NaAg3Li4S4 [P-43m, no. 215] / PBE / volume: 18.5 Å³/atom
CoNi3B2 [Fmm2, no. 42], +1.5% uniaxial strain along [001] / PBE / volume: 8.8 Å³/atom
hexagonal close-packed palladium, +1% biaxial strain in the (10-10) plane / PBE / volume: 15.5 Å³/atom; vs lab value: unstrained Pd (Fm-3m): volume = 14.75 Å³/atom (diffraction)
Zr2Si4CGe5 [P3m1] / PET-OMat-S (machine-learned potential) / volume: 19.2 Å³/atom
GaInNSb [P3m1, no. 156], at 0.5 GPa / rVV10 / volume: 20.9 Å³/atom
K2Mn2F7 [Imma] / PBE+U / volume: 15.8 Å³/atom
ordered Cd0.2Zn0.8S0.8Te0.2 [R3m, no. 160] / PET-OMAD-S (machine-learned potential) / volume: 22.0 Å³/atom
FeCo7 [P-6m2, no. 187], +0.8% biaxial strain in the (0001) plane / PBEsol / volume: 10.5 Å³/atom
Ta2TiC3 [C2/m, no. 12] / PBE / volume: 10.9 Å³/atom
In3P2Sb [P3m1, no. 156] / PET-OMat-S (machine-learned potential) / volume: 29.6 Å³/atom
cadmium metagermanate [R-3c, no. 167], -1% biaxial strain in the (0001) plane / r²SCAN / volume: 10.3 Å³/atom; vs lab value: unstrained CdGeO3 (C2/c): volume = 13.41 Å³/atom (diffraction)
ordered In0.5Ga0.5Se0.5Te0.5 [P-3m1, no. 164] / MACE-MPA-0+D3(BJ) (machine-learned potential) / volume: 29.6 Å³/atom
In3P2As [Pmm2, no. 25], +2% biaxial strain in the (001) plane / r²SCAN / volume: 27.1 Å³/atom
ordered Mg0.5Zn0.5O [P3m1, no. 156] / PET-OMat-S (machine-learned potential) / volume: 12.3 Å³/atom
LaScAl2O6 [I-42m, no. 121] / r²SCAN / volume: 10.2 Å³/atom
CdI2-type hafnium diselenide, at 3 GPa / LDA / volume: 21.9 Å³/atom
La2MoN2O2 [P-6m2], at 10 GPa / SevenNet-l3i5 (machine-learned potential) / volume: 14.9 Å³/atom
LiIn3 [Pm-3m, no. 221] / LDA / volume: 21.5 Å³/atom
STO [P4mm, no. 99], at 10 GPa / LAK / volume: 11.7 Å³/atom; vs lab value: SrTiO3 (Pm-3m) at ambient pressure: volume = 11.91 Å³/atom (diffraction)
Si3CO8 [P1, no. 1] / r²SCAN / volume: 14.0 Å³/atom
hcp vanadium / PBE / volume: 13.9 Å³/atom; vs lab value: V (Im-3m): volume = 13.85 Å³/atom (300 K, diffraction)
ordered Mg0.2Zn0.8Te [R3m, no. 160] / PBE+D3 / volume: 30.1 Å³/atom
SnGeS2 [Pmn21] / rVV10 / volume: 24.1 Å³/atom
CrMnSb2 [P-3m1] / PET-OMat-S (machine-learned potential) / volume: 20.5 Å³/atom